| Compound | Space group | System | Method | Remark | Result | observed |
|---|---|---|---|---|---|---|
| Cs4SiGeS6 | Cm, monoclinic | - | HSE06 | - | shortest Ge nearest-neighbour distance 2.160 angstrom; longest Ge bond length in the first coordination shell 2.292 angstrom | - |
| ScFe2CrN | P4/mmm, tetragonal | - | rev-vdW-DF2 | - | net magnetization 0.29 μ_B/atom | - |
| Mg2LiNTe | P4/mmm, tetragonal | - | PET-OMAD-S (machine-learned potential) | - | B_0 70 GPa | - |
| AgHg2AlTe4 | I-42m | - | OFR2 | - | CBM effective mass 0.04 mₑ | - |
| ZrSi2-type HfSi2 | - | - | PBEsol | - | average volume per atom 15.9 Å³ per atom | volume 16.23 Å³/atom (diffraction) |
| Pt5Y | F-43m, cubic | same cell size and shape as YAu5 | optPBE-vdW | - | average DOS within approximately ±0.2 eV of the Fermi level 1.086 states/eV per atom | - |
| Na6K3As2P | Immm, orthorhombic | - | HSE06 | - | lowest ω_opt(Γ) (< 0 if imaginary) 51.45 cm-1 | - |
| FrBiBr6 | R-3 | - | HSE06 | - | ΔH_f -0.79 eV/atom | - |
| Mo2WVSi8 | P4/mmm, tetragonal | - | PET-OMat-S (machine-learned potential) | - | Voigt–Reuss–Hill shear modulus 154.9 GPa; VRH Young's modulus 368.4 GPa; C11 339.4 GPa; C12 139.1 GPa; C13 97.47 GPa; C33 431.7 GPa | - |
| BiAgF4 | I41/amd, tetragonal | (001) in-plane biaxial strain of +1.6% | PET-MAD-S 1.6 (machine-learned potential) | - | lowest ω_opt(Γ) (< 0 if imaginary) 50.22 cm-1 | - |
| FeAuF6 | R-3 | +1.6% biaxial strain in the (10-10) plane, other dimensions held | r²SCAN | - | net magnetization 0.38 μ_B/atom | - |
| AlGa3In2P6 | Pmm2, orthorhombic | - | LMBJ | - | theoretical E_gap 2.06 eV | - |
| CsNaMg2SbAs | Imm2 | - | optPBE-vdW | - | direction-averaged hole mass m_h (harmonic mean) 0.545 mₑ; mixing energy relative to CsNaMg2Sb2 and CsNaMg2As2 in the P4mm structure 6.310 meV/atom | - |
| HgCd4S5 | R3m, rhombohedral | - | PET-OMat-S (machine-learned potential) | - | Voigt–Reuss–Hill shear modulus 17.86 GPa; VRH Young's modulus 48.13 GPa; C11 82.32 GPa; C12 40.49 GPa; C13 35.15 GPa; C33 87.03 GPa | - |
| delafossite CuYO2 | R-3m, rhombohedral | -2% [11-20] uniaxial strain | PBEsol | - | E(ε) − E(0) 2.870 meV/atom; longitudinal stress in uniaxial tension (+) or compression (−) -3.065 GPa | - |
| AlGa4InNAs5 | Cm, monoclinic | - | LC-ωPBE+SOC | - | theoretical min. direct gap 4.138 eV | - |
| Ba3As2Sb | P-62m | - | PET-OMAD-S+D3(BJ) (machine-learned potential) | - | B_0 36 GPa | - |
| NaLi2Bi | R3m | - | HSE06 | - | theoretical min. direct gap 0.493 eV | - |
| Zn4SSeTe2 | Cm, monoclinic | +3% [010] uniaxial strain | HSE06 | - | average volume per atom 25.5 Å³ per atom | - |
| ZrHfGeN | P-6m2, hexagonal | same cell size and shape as HfZrSnN | r2SCAN-L | - | theoretical E_gap 0.00 eV | - |
| Tl2MgSiSe4 | I-42m, tetragonal | - | SCAN+rVV10 | - | ΔH_f -0.73 eV/atom | - |
| NbLuO4 | Cmcm, orthorhombic | - | MVS | doubtful | direction-averaged hole mass m_h (harmonic mean) 2.168 mₑ | - |
| In2Ba2O5 | Ima2, orthorhombic | (001) in-plane biaxial strain of +1% | DD-PBE0+SOC | - | theoretical min. direct gap 2.744 eV | In2Ba2O5 (Ima2): optical gap 2.94 eV (at an unstated temperature, by diffuse reflectance spectroscopy, on a polycrystal) |
| Au3N | Pm-3m, cubic | - | MN15-L | - | direction-averaged hole mass m_h (harmonic mean) 0.187 mₑ | - |
| Au3Hf2Mg | P4/mmm, tetragonal | at p = 2.5 GPa | HSE06 | - | average DOS within approximately ±0.2 eV of the Fermi level 0.610 states/eV per atom | - |
| Sn2HfSe6 | R-3, rhombohedral | +3.6% [11-20] uniaxial strain | rVV10 | without LO-TO splitting | highest optical phonon frequency at Γ 202 cm-1 | - |
| AlTa | Immm, orthorhombic | - | r²SCAN | - | theoretical density 9.990 g/cm3; average nearest-neighbor distance ⟨d_NN⟩ 2.695 angstrom; a-axis length 2.878 angstrom; unit cell dimension b 5.280 angstrom; lattice parameter c 9.099 angstrom; average of the 8 shortest interatomic distances from the Al site 2.791 angstrom | - |
| cubic SiAs2 | - | - | PBEsol | - | B_0 90 GPa | - |
| AlGaNa2O4 | I-4, tetragonal | - | LDA | - | C33 72.24 GPa; C44 59.92 GPa; Poisson's ratio from the Hill-averaged bulk and shear moduli 0.315; polycrystalline longitudinal elastic wave velocity v_l 6.007 km/s; polycrystalline shear wave velocity 3.123 km/s; Θ_D (elastic) 453.3 K | - |
| GaMoNbSc | P4mm, tetragonal | (110) in-plane biaxial strain of +1% | r2SCAN+rVV10 | - | average volume per atom 17.7 Å³ per atom | - |
| TaTiLaO6 | P-31c, trigonal | (0001) in-plane biaxial strain of +1% | PBEsol | - | mean clamped-ion dielectric constant 5.011; long-wavelength refractive index n_∞ averaged over polarisation directions 2.239; n_e − n_o -0.251 | - |
| InPd5P | P4/mmm, tetragonal | same cell size and shape as Ni5InP | HSE12+SOC | - | average DOS within approximately ±0.2 eV of the Fermi level 0.091 states/eV per atom | - |